Computed values

[r2SCAN+rVV10] BiK3S3 (P213, no. 198): density ρ = 3.41 g cm⁻³, energy relative to competing phases = -62 meV/atom, cohesion energy = 3.23 eV per atom
[r2SCAN] KO2Pr (R-3m, no. 166): density ρ = 4.86 g cm⁻³, energy relative to competing phases = -118 meV/atom
[r2SCAN] AsBaNi(100) (P21/c, no. 14), ISPIN = 1: γ_surf = 0.59 J/m^2
[HSE (33% exact exchange) defect energies in mass action] solid solution of 50 mol% CuI in CuBr, Li-doped at a level of 10^16.35 cm⁻³, after growth at 225 °C with anion share 0.95 (remark: an upper limit): log10 of the compensating charge density in cm⁻³ = 12
[VASP (PBEsol)] WS2 grown at 900 °C (anion share 0) with P at a doping level of 10^15.6 cm⁻³ (remark: an upper limit): log10 of the compensating charge density in cm⁻³ = 12
[our DFT code (r2SCAN)] GaN grown in a hydrogen ambient (10^0 bar, 1000 °C, anion share 1) with Mg at a doping level of 10^16.5 cm⁻³ and given a post-growth anneal at 1000 °C (remark: hydrogen from H2 or its compound with the anion, whichever gives it the lower chemical potential): Fermi level E_F at T = 300 K = 0.230 eV
[r2SCAN+rVV10] NiBi3 (Pnma): heat of formation = 0.01 eV per atom [lab value: formation enthalpy = -8.001 kJ/mol (298.15 K, solution calorimetry in liquid Bi)]
[HSE06] AsNaRh2Zn (I4/mmm, no. 139): calculated E_gap = 0.00 eV
[r2SCAN] Al10Bi2Mn7 (P4/nmm, no. 129): density ρ = 5.69 g cm⁻³, cohesion energy = 3.55 eV per atom, electronic density of states at the Fermi level N(E_F) = 0.392 per eV per atom
[r2SCAN] B4MgOs3 (Cmcm, no. 63): volume = 10.5 Å³/atom [lab value: volume = 10.53 Å³/atom (diffraction)]
[PBEsol] CdCuTi2 (P4mm, no. 99): magnetic moment = 0.00 μB per atom
[r2SCAN] post-titanite CaGe2O5: density ρ = 5.08 g cm⁻³, cohesion energy = 5.29 eV per atom [lab value: CaGe2O5 (phase not stated): density = 4.86 g/cm³]
[HSE06 defect energies in mass action] WSe2 grown at 1100 °C (anion share 0.7) with Nb at a doping level of 10^20.7 cm⁻³: log₁₀ of the valence-band hole concentration in cm⁻³ = 20.70, log₁₀(solubility/cm⁻³) = 21.03, dopant supersaturation = -0.228 eV
[r2SCAN] NiZr2S4 (P-3m1): magnetic moment = 0.00 μB per atom
[PBE electron-phonon scattering with PBE bands corrected to HSE06, in an energy-diffusion equation] 20 µm thick 3C-BN layer doped at 2 × 10¹⁵ cm⁻³: electron drift velocity at breakdown = 1.64 10⁷ cm/s
[r2SCAN+rVV10] Bi2LiTe3Th4(0001) (R-3m, no. 166): work function = 3.18 eV
[r2SCAN] B2GeIr5Mg2 (P4/mbm, no. 127): heat of formation = -0.55 eV per atom
[HSE06+D3] lead silicofluoride (R-3m, no. 166): heat of formation = -3.04 eV per atom
[r2SCAN] S4Sn3Sr (Cm, no. 8): volume = 26.3 Å³/atom
[r2SCAN+rVV10] ISbY (C2/m, no. 12): density ρ = 5.12 g cm⁻³, energy relative to competing phases = 191 meV/atom, cohesion energy = 4.02 eV per atom, electronic density of states at the Fermi level N(E_F) = 0.18 per eV per atom
[r2SCAN] AlLaO9Si3 (P-6c2, no. 188): density ρ = 3.85 g cm⁻³, energy relative to competing phases = 40 meV/atom, cohesion energy = 6.58 eV per atom
[r2SCAN] BeF4Pd (C2/c, no. 15): heat of formation = -2.38 eV per atom
[our DFT code (PBEsol)] Si: silicon with 1 B and 2 O added, and 2 Si removed, in charge state −1, structure 9dbece: energy change from the start = -1.29 eV
[our DFT code (r2SCAN)] InSe grown at 650 °C (anion share 1) with Mg at a doping level of 10^17.45 cm⁻³ (remark: in holes, at the solubility limit): log10 of the doping limit per cubic centimeter = 15.10
[r2SCAN] AlReSi (Fdd2, no. 43): heat of formation = -0.43 eV per atom
[r2SCAN] YbAgO2 (R-3m): volume = 15.8 Å³/atom [lab value: volume = 14.95 Å³/atom (diffraction)]
[VASP (PBEsol)] CuAlS2:Be (N_Be = 10^18.6 cm⁻³, T_growth = 450 °C, anion share = 1, Cu share = 0.5): log₁₀ of the valence-band hole concentration in cm⁻³ = 19.49, log10 of the compensating charge density in cm⁻³ = 14.36, dopant supersaturation = -0.273 eV
[VASP (PBE+U)] Ag(100)|ZnO|NiO|NiO at +0.6% strain: Φ = 3.91 eV, ΔE_ordering = 47.5 meV, interface separation work (W_sep) = 0.344 J/m^2
[our DFT code (PBEsol)] Al2O3: the α-Al2O3(0001) surface with 1 Cl, 1 F and 2 H added, and 1 O removed, structure 3cf809: energy change from the start = 0.07 eV
[PBEsol] FO4Rb3W (I4/mcm, no. 140): electronic contribution to the dielectric constant = 2.63, frequency of the softest optical mode at the Brillouin-zone center = -24 cm⁻¹, highest optical phonon frequency for q → 0 including the nonanalytic term = 929 cm⁻¹
[r2SCAN] Cu3Eu2P4 (P-4m2, no. 115): density ρ = 6.66 g cm⁻³, energy relative to competing phases = 5 meV/atom, cohesion energy = 4.07 eV per atom, electronic density of states at the Fermi level N(E_F) = 0.34 per eV per atom
[PET-MAD (on structures that it relaxed, not DFT)] Fe2LaSi2(001) (I4/mmm, no. 139): activation energy for dissociative chemisorption of N2(g) (ML potential energies and geometries) = 1.26 eV, N2 dissociation barrier from the adsorbed state, with energies and relaxed structures from a machine-learned interatomic potential = 1.72 eV